Computed values

PBEsol run on monteponite (cadmium monoxide) finished: average volume per atom = 13.0 Å3/atom [lab value: volume 12.94 Å³/atom (diffraction)]
LDA run on Mo₂SeS₃ (No. 8) finished: average volume per atom = 17.6 Å3/atom
PBEsol run on Sc₂InGaAl₂N₆ (No. 5) finished: average volume per atom = 10.3 Å3/atom
PBE run on Cs₂SnBr₂I₄ (No. 44) finished: average volume per atom = 46.0 Å3/atom